1. Sc₅Al₃N₈ (R3̄m): PET-MAD-S 1.6 (machine-learned potential) atomic volume 10.1 Å^3/atom
2. aluminum phosphate (I4̄): PET-OMat-S (machine-learned potential) atomic volume 16.1 Å^3/atom; vs expt.: AlPO4 (P3121): volume = 12.89 Å³/atom (diffraction)
3. Ga3SeS2 (C2/m), +1.6% biaxial strain in the (010) plane: r²SCAN+rVV10 hole effective mass (harmonic mean over directions) 0.394 m₀
4. ZrZn₃ (I4/mmm): PET-MAD-S 1.6 (machine-learned potential) formation energy per atom -0.27 eV/atom
5. W₆AlSiC₄ (P6̄m2), +2% uniaxial deformation along [11̄00]: DFT (PBEsol) average lateral strain -0.615 %
6. Al₅Cl₉ (R3̄c), under 6 GPa pressure: DFT (PBEsol) calculated direct gap E_g,dir 1.857 eV
7. fcc titanium: DFT (PBE) density of states within about 0.2 eV of the Fermi energy 1.718 states/eV per atom, average band velocity magnitude at E_F 3.392 10⁵ m/s, G_H 37.71 GPa, aggregate Young's modulus Y (VRH) 101.3 GPa, C11 133.3 GPa, C12 94.80 GPa; vs expt.: Ti (P63/mmc): shear modulus = 43.4 GPa (single crystal, Hill average of measured single-crystal constants), Young's modulus = 103 GPa (in compression)
8. zirconium titanate (I4₁/a): DFT (PBEsol) (remark: without LO-TO splitting) highest-frequency Γ mode without LO–TO splitting 760 cm-1; vs expt.: ZrTiO4 (alloy, Pbcn): highest zone-centre phonon = 799 cm⁻¹ (Raman spectroscopy)
9. Mo₂S₃Te, isolated sheet, +3% in-plane biaxial strain: HSE06@PBE calculated energy gap 1.39 eV
10. tetrataenite (NiFe): DFT (r2SCAN) density of states within about 0.2 eV of the Fermi energy 0.625 states/eV per atom, average band velocity magnitude at E_F 4.896 10⁵ m/s, spin polarisation near the Fermi level -52.89 %, largest atomic spin magnetic moment 2.931 Bohr magnetons; vs expt.: NiFe (alloy, Fm-3m): ordered moment = 2.6 μB (for Fe, neutron diffuse scattering)
11. double perovskite Ba2FeMoO6 (Fm-3m): LDA+U density of states within about 0.2 eV of the Fermi energy 0.175 states/eV per atom, spin polarisation near the Fermi level -98.60 %, largest atomic spin magnetic moment 3.964 Bohr magnetons; vs expt.: ordered moment = 4.1 μB (for Fe, 10 K, neutron powder diffraction)
12. PZT 50/50 (Amm2), +2% strain along [100], no Poisson relaxation: PBE0 calculated energy gap 3.99 eV